Within DFT (PBEsol), Pb2HfTiO6 in P4mm is found to have a lowest optical-branch frequency at the BZ center (negative for an imaginary mode) of 38.78 1/cm, a direction-averaged optical dielectric constant of 6.560, a directionally averaged long-wavelength refractive index of 2.561 and an optical anisotropy Δn (ne − no) of -0.082.
RbK5I6 in No. 12 was studied in MACE-MPA-0+D3(BJ) (machine-learned potential), where its enthalpy of formation equals -1.78 eV per atom.
gray tin (tin) was studied in DFT (LDA), where its mean atomic volume equals 33.0 Å³ per atom. Experiment gives Sn (Fd-3m) a volume of 34.19 Å³/atom (diffraction).
Ca2TiSnO6 in P4mm was studied in rVV10, where its lowest optical-branch frequency at the BZ center (negative for an imaginary mode) equals 23.31 1/cm.
Ti2NbPt in Fm-3m was studied in PET-OMat-S (machine-learned potential), where its VRH shear modulus G equals 62.52 GPa, its polycrystalline Young's modulus (Hill) equals 166.7 GPa, its second-order elastic constant C11 equals 273.2 GPa, its second-order elastic constant C12 equals 113.5 GPa, its second-order elastic constant C44 equals 53.06 GPa and its νH equals 0.333.
ordered Sn0.25Si0.75 in No. 156 was studied in optB88-vdW, where its N(E) within ~0.4 eV of EF equals 0.157 states/eV per atom.
Within PET-MAD-S 1.6 (machine-learned potential), ordered Mo0.5W0.5Se3 in No. 99 is found to have a mean atomic volume of 32.2 Å³ per atom.
Within r²SCAN+D3(BJ), ordered SnS1.5Se0.5 in No. 8 is found to have a theoretical direct gap Eg,dir of 1.182 eV.
Within PET-OMat-S (machine-learned potential), W2PtS4Se2 in No. 8 (remark: doubtful: it includes the strain energy of another functional's geometry) is found to have an enthalpy of formation of -0.43 eV per atom.
Within DFT (r2SCAN), Al4Zr2C5 in No. 166 (+1.5% biaxial strain in the (0001) plane) is found to have a (0001) out-of-plane strain of -0.586 %.
TaVO5 in No. 31 (-0.8% biaxial strain in the (010) plane) was studied in DFT (PBE), where its maximum first-shell O–neighbour separation r_max equals 2.155 Å and its (010) out-of-plane strain equals 0.866 %.
zinc blende ZnS (-0.75% uniaxial strain along [111]) was studied in PBE+D3(BJ), where its mean atomic volume equals 19.3 Å³ per atom. As measured, unstrained ZnS (F-43m) has a volume of 19.84 Å³/atom (diffraction).
ordered Sc0.5In0.5N in No. 156 was studied in DFT (PBEsol), where its lowest optical-branch frequency at the BZ center (negative for an imaginary mode) equals 121.2 1/cm and its direction-averaged optical dielectric constant equals 6.941.
SiC (silicon carbide) in No. 187 was studied in DFT (PBE), where its N(E) within ~0.2 eV of EF equals 0.290 states/eV per atom and its mean Fermi speed equals 10.67 10⁵ m/s.
ordered W0.5Mo0.5O3 in No. 11 (-1.5% uniaxial strain along [001]) was studied in DFT (PBE), where its maximum first-shell O–neighbour separation r_max equals 1.912 Å and its mean transverse normal strain equals 0.389 %.
Within HSE06@PBE, Cs2LiIrC6N6 in No. 225 is found to have a theoretical VBM–CBM gap of 6.62 eV.
Ni2CrP2O9 in Iba2 was studied in PBE+U, where its largest local magnetic moment (spin contribution) equals 2.300 Bohr magnetons.
Within DFT (PBE), ordered CdS0.5Te0.5 in No. 115 is found to have a hole eff. mass (directional harmonic avg.) of 0.158 m0.
Sn2Si6C7Ge in No. 156 was studied in DFT (PBEsol), where its enthalpy of formation equals 0.24 eV per atom.
diamond cubic Si in Fd-3m was studied in GW (G0W0 from PBE), where its theoretical direct gap Eg,dir equals 3.179 eV. When it is measured, the smallest direct gap is 3.4 eV (298 K, at Γ).
CuLi2F3 in No. 139 was studied in PET-MAD-S 1.6 (machine-learned potential) (remark: doubtful: it relaxed to a cell whose proportions differ from the given one's by over 8%), where its lowest optical-branch frequency at the BZ center (negative for an imaginary mode) equals -83.50 1/cm.
SnPtS4 in No. 10 (-0.5% biaxial strain in the (100) plane) was studied in PET-OMat-S+D3(BJ) (machine-learned potential) (remark: without LO-TO splitting), where its maximum zone-center phonon frequency (no LO-TO splitting) equals 337 1/cm.
Within PET-MAD-S 1.6 (machine-learned potential), CdB4Si in No. 47 is found to have an enthalpy of formation of 0.59 eV per atom.
Within DFT (PBE), Mg2GeSiN4 in No. 7 (+1.6% uniaxial strain along [100]) is found to have an average electron effective mass of 0.30 m0.
ordered Sn0.5Si0.5O2 in No. 109 was studied in MACE-MPA-0 (machine-learned potential), where its lowest optical-branch frequency at the BZ center (negative for an imaginary mode) equals -69.19 1/cm.
Within PBE0@PBE, CsRb5Au2Ge8 in No. 25 (-0.8% biaxial strain in the (001) plane) (remark: doubtful: the step to a band edge, which was taken from another method's bands, may not hold here) is found to have a theoretical VBM–CBM gap of 1.96 eV.
Within DFT (PBE), Cs2FI in R-3m (at 1.5 GPa) is found to have a relative volume variation of -9.206 %.
VSnO4 in No. 65 (at 3 GPa) was studied in AM05, where its mean atomic volume equals 11.0 Å³ per atom.
Within DFT (PBEsol), MnPtAs in No. 216 (spins alternating (001) planes) is found to have a mean atomic volume of 17.4 Å³ per atom.
Within PET-MAD-S 1.6 (machine-learned potential), Ni2Ge (dinickel germanide) in No. 194 (+2% biaxial strain in the (0001) plane) is found to have an E(ε) − E(0) of 11.89 meV/atom and a mean biaxial stress (tension positive) of 8.013 GPa.
Within HSE06@PBE, ordered Mg0.5Zn0.5O in No. 156 is found to have a theoretical direct gap Eg,dir of 3.585 eV. When Mg0.5Zn0.5O (alloy, P63mc) is measured, the band gap is 4.5 eV (film).
Li8ZrO6 in No. 148 (+5.4% shear strain between [11-20] and [1-100]) was studied in optB88-vdW, where its theoretical direct gap Eg,dir equals 5.190 eV.